crystal; symmetry; system; theory; result; lab value
YCrO3 (yttrium orthochromite); R-3c; -; GGA-PBE; "density 5.662 g/cm³; mean distance to the nearest neighbour 2.024 Å; lattice constant a 5.470 Å; lattice constant c 12.83 Å; mean distance from the Y site to its 3 nearest neighbours 2.222 Å"; YCrO3 (Pnma): density = 5780 kg/m³
Pt-Cu-Al compound PtCuAl2; P3m1; -; GGA-PBEsol; "density 8.971 g/cm³; mean distance to the nearest neighbour 2.532 Å; lattice constant a 2.852 Å; lattice constant c 8.212 Å; mean distance from the Pt site to its 12 nearest neighbours 2.732 Å"; -
AgAlSeS; I212121; -; GGA-PBE; "density 4.362 g/cm³; mean distance to the nearest neighbour 2.395 Å; lattice constant a 5.805 Å; lattice constant b 5.964 Å; lattice constant c 10.81 Å; mean distance from the Al site to its 4 nearest neighbours 2.353 Å"; -
Pb2Sb2O5; P-3m1; -; rVV10; "density 7.949 g/cm³; mean distance to the nearest neighbour 2.444 Å; lattice constant a 3.630 Å; lattice constant c 13.51 Å; mean distance from the Pb site to its 6 nearest neighbours 2.611 Å"; -
tin silicide (SnSi5); Amm2; -; GGA-PBE; "density 3.170 g/cm³; mean distance to the nearest neighbour 2.398 Å; lattice constant a 6.559 Å; lattice constant b 3.977 Å; lattice constant c 20.82 Å; mean distance from the Sn site to its 4 nearest neighbours 2.622 Å"; -
high quartz (silicon(IV) oxide); -; at 9 GPa; GGA-PBEsol; "density 2.555 g/cm³; mean distance to the nearest neighbour 1.596 Å; shortest distance from Si to another atom 1.596 Å"; SiO2 (high quartz (hexagonal, called α in source), P6222) at ambient pressure: density = 2.533 g/cm³ (high-temperature form)
LiZnP (lithium zinc phosphide); F-43m; uniaxial strain ε = +0.75% along [110]; GGA-PBEsol; "density 3.738 g/cm³; mean distance to the nearest neighbour 2.456 Å; shortest distance from Zn to its first shell of neighbours 2.455 Å; longest distance from Zn to its first shell of neighbours 2.467 Å; mean transverse strain -0.134 %"; -
HgCdSeTe; P3m1; -; GGA-PBEsol; "density 6.893 g/cm³; mean distance to the nearest neighbour 2.697 Å; lattice constant a 4.453 Å; lattice constant c 7.290 Å; mean distance from the Cd site to its 4 nearest neighbours 2.714 Å"; -
Ba2AsTaO6; Fm-3m; -; LDA; "density 7.573 g/cm³; mean distance to the nearest neighbour 2.171 Å; lattice constant a 8.191 Å; mean distance from the As site to its 6 nearest neighbours 2.125 Å"; -
tungsten molybdenum selenide (WMoSe4); P-6m2; -; PBE+D3(BJ); "density 8.325 g/cm³; mean distance to the nearest neighbour 2.532 Å; lattice constant a 3.279 Å; lattice constant c 12.76 Å; mean distance from the Se site to its 3 nearest neighbours 2.532 Å"; -
LuTaO4 (lutetium orthotantalate); Cmmm; -; GGA-PBE; "density 8.972 g/cm³; mean distance to the nearest neighbour 2.028 Å; lattice constant a 6.857 Å; lattice constant b 7.071 Å; lattice constant c 3.206 Å; mean distance from the Lu site to its 6 nearest neighbours 2.198 Å"; LuTaO4 (phase not stated): density = 9.75 g/cm³
zinc blende tantalum(III) nitride; -; -; LDA; "density 12.69 g/cm³; lattice constant a 4.673 Å; mean distance from the Ta site to its 4 nearest neighbours 2.023 Å"; TaN (ε, hexagonal, P-62m): density = 13800 kg/m³
hcp Sn; P63/mmc; -; GGA-PBEsol; "density 7.563 g/cm³; mean distance to the nearest neighbour 3.316 Å; lattice constant a 3.341 Å; lattice constant c 5.394 Å; shortest distance from Sn to another atom 3.316 Å"; Sn (white, tetragonal, I41/amd): density = 7.287 g/cm³
manganese zinc hafnium oxide (MnZnHf2O6); R3; -; GGA-PBE; "density 7.867 g/cm³; mean distance to the nearest neighbour 2.055 Å; lattice constant a 5.405 Å; lattice constant c 14.35 Å; mean distance from the Hf site to its 6 nearest neighbours 2.102 Å"; -
PbSi2CGe2; P3m1; -; GGA-PBE; "density 5.424 g/cm³; mean distance to the nearest neighbour 2.259 Å; lattice constant a 3.648 Å; lattice constant c 22.35 Å; mean distance from the Pb site to its first shell of neighbours 2.281 Å"; -
Cd3SSe2; Imm2; -; GGA-PBE; "density 5.116 g/cm³; mean distance to the nearest neighbour 2.610 Å; lattice constant a 4.321 Å; lattice constant b 12.97 Å; lattice constant c 6.108 Å; mean distance from the Cd site to its 4 nearest neighbours 2.647 Å"; -
tetragonal La2CoO4; I4/mmm; spins alternating (001) planes; GGA-PBE; "density 7.097 g/cm³; mean distance to the nearest neighbour 2.149 Å"; -
tetragonal bismuth(III) oxyiodide; P4/nmm; -; PBE+D3(BJ); "density 8.005 g/cm³; mean distance to the nearest neighbour 2.692 Å; lattice constant a 4.001 Å; lattice constant c 9.119 Å; mean distance from the Bi site to its 4 nearest neighbours 2.353 Å"; density = 7.922 g/cm³ (tetragonal, 298 K), a = 3.985, c = 9.129 Å (PbFCl type)
cesium tantalum niobium oxide (Cs3Ta2NbO9); P-3m1; -; GGA-PBE; "density 7.758 g/cm³; mean distance to the nearest neighbour 2.242 Å; lattice constant a 5.861 Å; lattice constant c 7.178 Å; mean distance from the Cs site to its 12 nearest neighbours 2.930 Å"; -
In2TeN; R-3m; -; r²SCAN; "density 7.549 g/cm³; mean distance to the nearest neighbour 2.630 Å; lattice constant a 3.803 Å; lattice constant c 19.56 Å; mean distance from the N site to its 6 nearest neighbours 2.504 Å"; -
YGaO3; R32; R32 order with 57% unlike pairs; GGA-PBEsol; "density 5.733 g/cm³; mean distance to the nearest neighbour 2.029 Å; lattice constant a 5.371 Å; lattice constant c 28.75 Å"; -
PrBi2O4Cl; P4/mmm; -; GGA-PBEsol; "density 8.119 g/cm³; mean distance to the nearest neighbour 2.404 Å; lattice constant a 3.916 Å; lattice constant c 8.779 Å; mean distance from the Cl site to its 20 nearest neighbours 3.541 Å"; a = 3.918, c = 9.002 Å (diffraction)
CuCo2Ni3; C2/m; -; GGA-PBEsol; "density 9.387 g/cm³; mean distance to the nearest neighbour 2.414 Å; lattice constant a 7.815 Å; lattice constant b 3.462 Å; lattice constant c 4.937 Å; β of the conventional cell 108.8 °"; -
barium lead zirconium oxide (BaPbZr2O6); P4/mmm; -; GGA-PBEsol; "density 7.148 g/cm³; mean distance to the nearest neighbour 2.251 Å; lattice constant a 4.168 Å; lattice constant c 8.330 Å; mean distance from the Zr site to its 6 nearest neighbours 2.084 Å"; -